With PBE, we obtain for the (11-20) surface of Sn2GeSeTe2 in #156 (4.3 Å slab) an ionization potential (IP) of 4.76 eV. With PBE, we obtain for N at the Ge position in SiGe in #44 (-1% biaxial strain in the (001) plane ({100} in the parent tetragonal cell), 1/16 doping) a ΔE_sub of 0.55 eV. With PET-OMAD-S (machine-learned potential), we obtain for a neutral Al vacancy (site 3 of 5) in Ti4PtAl7 in Pmmm (24-atom cell, from the pure elements) a formation enthalpy of 2.41 eV. With PBE, we obtain for the (11-20) surface of ScZnAlO4 in R3m (4.8 Å film) a conduction band minimum below the vacuum level of 2.53 eV. With CHGNet 0.3.0+D3(BJ) (machine-learned potential), we obtain for HgS in #186 a volume of 25.9 Å^3/atom. Measurements on HgS (F-43m) find a volume of 25.05 Å³/atom (diffraction). With PBEsol, we obtain for Cd at the Li position in Li2Si2O5 in #37 (12.5% Cd-doped) an a-axis lattice constant of 5.877 Å, a unit cell dimension b of 14.86 Å, a lattice parameter c of 4.871 Å, an avg. dopant–NN distance (4 neighbors) of 2.371 Å and a relative change in volume per atom of 3.562 %. Calculations on CsRbPtCl6 in #216 with r2SCAN yield a hole eff. mass (directional harmonic avg.) of 3.160 m_e and an energy of mixing ΔE_mix (reference states: Cs2PtCl6 and Rb2PtCl6, both in space group Fm-3m) of 3.419 meV per atom. Calculations on the (0001) surface of MoSn2 in #180 (12.3 Å slab) with optB88-vdW yield a vacuum work function of 4.43 eV. Calculations on NaMgF3 in Cmcm with r2SCAN yield an electron band mass of 0.54 m_e. Calculations on a (110) film of ZnSe (about 10 Å thick) with revPBE yield a conduction band minimum below the vacuum level of 3.72 eV. Calculations on the (010) surface of lautite (CuAsS) (5.7 Å slab) with PBE yield a conduction band minimum below the vacuum level of 3.99 eV. Calculations on NbOBrI in C2 with PBE+D3(BJ) yield a theoretical minimum direct energy gap of 0.799 eV.